With optB86b-vdW, we obtain for LiBiTeO6 [R3] a volume of 13.7 Å³/atom.
Calculations on GaAs doped with germanium to a concentration of 1.8×10¹⁴ cm⁻³ at a strain of +0.3% with VASP (r2SCAN) yield a binding energy of 28.2 meV, a rms radius of 3.53 nm and a freeze-out temperature of 48.3 K.
With r2SCAN+rVV10, we obtain for TaS₂Cl₂ [C2/m] (gap: HSE06, wavelength: 589, thickness: 500) a theoretical Kane energy of the transition across the least direct gap of 0.04 eV.
With r2SCAN+rVV10, we obtain for PbSnTe₂ [P4/mmm] a volume of 33.0 Å³/atom.
Calculations on melilite-type Sr₂ZnSi₂O₇ with r²SCAN yield a density of 4.10 g/cm³, an energy above competing phases of -22 meV/atom and a cohesive energy of 5.88 eV/atom.
Calculations on YNi₄Zn₂ [P4₂/mnm] with r²SCAN yield an energy of formation of -0.26 eV/atom.
With r²SCAN, we obtain for Fe₃ZnAlB₃ [Cmcm] an energy of formation of -0.24 eV/atom.
With HSE, we obtain for BeCo₂O₄ [P3̄m1] a theoretical least direct gap of 3.62 eV.
With VASP (PBE, full mesh), we obtain for Se in 1.9 µm of silicon, doped to 2e14 cm⁻³ a log10 of the dark current of -16.6 A/cm².
With our DFT code (PBEsol), we obtain for InAs: the InAs(110) surface with 1 O and 1 Si added, structure d26f99 an energy from the start of -0.67 eV.
With r²SCAN, we obtain for the (01-11) surface of PtAg2 [P-3m1] a surface energy of 1.14 J/m2.
Calculations on Li2NiO2 [P-3m1] with r²SCAN yield a volume of 8.3 Å³/atom. As measured, Li2NiO2 (Immm) has a volume of 9.39 Å³/atom (diffraction).
With r2SCAN+U, we obtain for SrCoO3 [P63/mmc] (remark: the magnetic order is undecided) a net moment of 0.20 μB/atom. Measurements on SrCoO3 (cubic perovskite, Pm-3m) find a saturation moment per atom of 0.5 μB.
Calculations on GdAlSi [P6̄m2] with r²SCAN yield an energy of formation of -0.65 eV/atom.
With r²SCAN, we obtain for the (101̄2) surface of LaCuSi [P6₃/mmc] a surface energy of 1.09 J/m2.
With r²SCAN, we obtain for a H interstitial defect in ScRuGa₃ [Pm3̄m] a binding energy of one added H atom of -0.50 eV, a volume that one added H atom takes up of 3.5 Å³ and a change of the cell's net moment with one H atom added of 0.00 μB.